Sr2Cu2MgO2Se2 in I4/mmm was studied in DD-r2SCANH, where its calculated lowest direct band-gap energy E_dir equals 2.667 eV.

BaHfSn2O6 in P4mm was studied in r2SCANh, where its calculated lowest direct band-gap energy E_dir equals 4.262 eV.

Within rev-vdW-DF2, Ta2NbSbO10 in Pm is found to have a calculated lowest direct band-gap energy E_dir of 2.152 eV.

SiO2 in I41/amd was studied in LDA, where its calculated lowest direct band-gap energy E_dir equals 7.114 eV. In experiments on SiO2 (P42/mnm), the optical gap is 8.75 eV (single crystal, 290 K, optical absorption threshold).

Hf3ZrS5Se3 in P3m1 was studied in GW (G₀W₀@r2SCAN), where its calculated lowest direct band-gap energy E_dir equals 1.961 eV.

BeHg2Te2Se in Cm was studied in mBEEF (remark: doubtful: the gap is so narrow that the bands may be crossed or inverted), where its calculated lowest direct band-gap energy E_dir equals 0.033 eV.

Within DD-r2SCANH, PbTi2SiO6 in Fm-3m (at 8 GPa) is found to have a calculated lowest direct band-gap energy E_dir of 2.548 eV.

Within HSE, Ag3GeF7 in R3m (uniaxially strained by +3% along [11-20]) is found to have a calculated lowest direct band-gap energy E_dir of 2.636 eV.

skippenite (Bi2Se2Te) was studied in HISS+SOC, where its calculated lowest direct band-gap energy E_dir equals 0.234 eV. As measured, Bi2Se2Te (alloy, R-3m) has a band gap of 0.25 eV (ARPES at 10-80 K).

Li2TlGaSe4 in I-42m was studied in optB86b-vdW, where its calculated lowest direct band-gap energy E_dir equals 0.692 eV.

BaSrTl4Se4 in P2/m (same cell size and shape as BaSrTl4S4) was studied in N12, where its calculated lowest direct band-gap energy E_dir equals 1.390 eV.

Within GGA-PBEsol, CuBiTe3 in Cmc21 is found to have a calculated lowest direct band-gap energy E_dir of 0.330 eV.

Within DD-RSH-CAM, Mg2LaTaO6 in R-3 (at a pressure of 5 GPa) is found to have a calculated lowest direct band-gap energy E_dir of 7.160 eV and a median optical transition energy E_med of 11.87 eV.

C7H9N in Fdd2 was studied in LDA, where its calculated lowest direct band-gap energy E_dir equals 3.841 eV.

Mg2GeO4 in Fd-3m was studied in DD-RSH-CAM, where its calculated lowest direct band-gap energy E_dir equals 7.228 eV. Measurements on Mg2GeO4 (spinel, Fd-3m) find an optical gap of 5.1 eV (film, spectroscopic ellipsometry).

Cu4P3S4 in P-1 (-0.8% equibiaxial strain in (001)) was studied in B1WC, where its calculated lowest direct band-gap energy E_dir equals 2.253 eV.